First-principles data

Ga4Al3As7 (space group Cm) | DFT (LDA) | lattice parameter a: 13.21 Å | lattice parameter b: 3.989 Å | unit cell dimension c: 11.94 Å | mass density: 4.692 g/cc | average nearest-neighbor distance: 2.438 Å | conventional unit-cell parameter β: 95.71 degrees
MoN₂Ta (space group Imm2) | DFT-r2SCAN | formation energy: -0.92 eV atom⁻¹
GeO (space group Cmc2₁) | DFT (LDA) | orientationally averaged effective hole mass (harmonic average): 1.140 m0
BaSrZrTiO6 (space group Pmmm), -2.4% uniaxial strain along [010], other dimensions held | rigid-ion Morse (force field) | strain energy Es: 7.834 meV/atom | uniaxial normal stress (compression negative): -7.973 GPa
ordered In₀.₅Al₀.₅N (space group P3m1), -0.75% [0001] uniaxial strain | DFT-PBEsol | strain energy Es: 0.684 meV/atom | uniaxial normal stress (compression negative): -2.104 GPa
ordered NbAs₀.₅P₀.₅ (space group Cm), +0.8% [100] uniaxial strain | DFT-PBE | V/N: 16.9 Å3/atom
ordered Cd₀.₅Zn₀.₅O (space group P3m1), -1.5% (0001) biaxial strain | DFT (LDA) | V/N: 13.2 Å3/atom
InO₆Pb₂V (space group P4/mmm) | PET-MAD-S 1.6 (machine-learned potential) | V/N: 13.0 Å3/atom
hcp Ag | MACE-MPA-0 (machine-learned potential) | arithmetic mean of the Voigt and Reuss shear moduli: 27.50 GPa | E_VRH: 74.01 GPa | energy relative to the face-centred cubic (fcc) structure: 1.78 meV/atom | Hill-averaged Poisson ratio: 0.345 | aggregate compressional wave velocity VP: 3.424 km s⁻¹ | isotropic aggregate VS: 1.664 km s⁻¹; vs lab value: Ag (Fm-3m): shear modulus = 28 GPa (approximate), Young's modulus = 79 GPa (polycrystal, 291 K, worked, static or longitudinal vibrations), Poisson's ratio = 0.38 (298 K), longitudinal speed of sound = 3.7 km/s (isotropic material), transverse speed of sound = 1.61 km/s (isotropic)
NbP (space group I4₁md), +3% (110) biaxial strain | SevenNet-0 (machine-learned potential) | lowest q = 0 optical phonon frequency ν_opt (minus sign if imaginary): 110.8 cm-1
ordered Sn₀.₂Si₀.₈C (space group R3m) | LAK (remark: doubtful: it includes the strain energy of another functional's geometry) | formation energy: 0.05 eV atom⁻¹
CoCuNiPt (space group Pmmm) | DFT-PBEsol | formation energy: 0.01 eV atom⁻¹
Bi₂CaFeMn (space group I4̄m2) | DFT-PBEsol | V/N: 22.2 Å3/atom
Bi3SbSe2Te4, sheet, +0.75% biaxial strain in its plane | DFT-PBEsol | average nearest-neighbor distance: 2.968 Å | thickness t measured between outermost atomic centres: 7.291 Å | shortest Se–neighbor distance in the first coordination shell: 2.851 Å | maximum distance from Se to its first-shell neighbors: 2.878 Å
Cs₄I₃PSn (space group P6̄m2) | DFT (LDA) | calculated band gap: 0.00 eV
cubic perovskite AlLaO₃ | DFT-PBEsol | formation energy: -3.45 eV atom⁻¹; vs lab value: AlLaO3 (perovskite, R-3c): formation enthalpy = -1801.6 kJ/mol (298 K)
IrLaSi₃ (space group I4mm) | PET-OMat-S (machine-learned potential) | lowest q = 0 optical phonon frequency ν_opt (minus sign if imaginary): 111.6 cm-1
2H-Se₂W, -4.5% [0001] uniaxial strain | GFN1-xTB (tight binding) | V/N: 18.1 Å3/atom; vs lab value: unstrained Se2W (P63/mmc): volume = 20.26 Å³/atom (diffraction)
CdZnSeTe (space group R3m), +2.4% biaxial strain in the (10-10) plane | DFT-PBE | strain energy Es: 7.205 meV/atom | mean in-plane stress σ∥ (positive = tensile): 1.615 GPa
O₆PbSrTi₂ (space group Pmm2) | DFT-PBEsol (remark: doubtful: it includes the strain energy of another functional's geometry) | formation energy: -2.82 eV atom⁻¹
O₂PbSn (space group P4/nmm) | rev-vdW-DF2 | formation energy: -1.34 eV atom⁻¹
W2S3Te (space group P3m1), -3.6% uniaxial strain along [1-100], other dimensions held | DFT-HSE06 | calculated direct gap Eg,dir: 1.720 eV
CCa₄I₄ (space group I4/mmm) | DFT-PBE (remark: doubtful: it includes the strain energy of another functional's geometry) | formation energy: -1.00 eV atom⁻¹
Al₂CuPt (space group P2/m), -1.5% (001) biaxial strain | DFT (LDA) | mean density of states in a window of roughly ±0.2 eV centred on EF: 0.332 states/eV per atom | ⟨vF⟩: 7.216 10⁵ m/s | strain energy Es: 6.232 meV/atom | mean in-plane stress σ∥ (positive = tensile): -4.887 GPa